DFT (LDA) run on NbMoSe4 (space group C2/m), 2D form, 1 monolayer finished: electronic DOS in a window of about ±0.2 eV centered on the Fermi energy = 0.630 states/eV per atom
hybrid DFT (HSE06) run on InMoO4F (space group C2/m), Ta_Mo defect, 1 out of 4 finished: a = 9.338 Å, b-axis length = 7.098 Å, unit-cell edge length c = 8.919 Å, average distance from the impurity site to the 4 nearest atoms = 1.849 Å, volume change per atom = 2.904 %
hybrid DFT (HSE06) run on silicon carbide (SiC) (space group Cmc21) finished: calculated VBM–CBM gap = 2.93 eV; vs experiment: SiC (4H polytype, P63mc): band gap 3.26 eV
DFT (LDA) run on (110) RhPtGe surface (space group F-43m), t_film = 6.1 Å finished: work function φ = 5.41 eV
hybrid DFT (HSE06) run on Mg2NiAg (space group Fm-3m) finished: electronic DOS in a window of about ±0.4 eV centered on the Fermi energy = 0.323 states/eV per atom
hybrid DFT (HSE06) run on CdHfF6 (space group Fm-3m), (001) surface, 8.4 Å film finished: E_vac − E_CBM = 3.95 eV
DFT (r2SCAN) run on Ca2PdH4 (space group I4/mmm) finished: a = 3.547 Å, unit-cell edge length c = 13.83 Å
DFT (r2SCAN) run on ZrPd2Sb (space group P63/mmc), Ge_Sb defect, 1 out of 8 finished: a = 4.428 Å, unit-cell edge length c = 8.719 Å, average distance from the impurity site to the 6 nearest atoms = 2.562 Å, volume change per atom = -1.005 %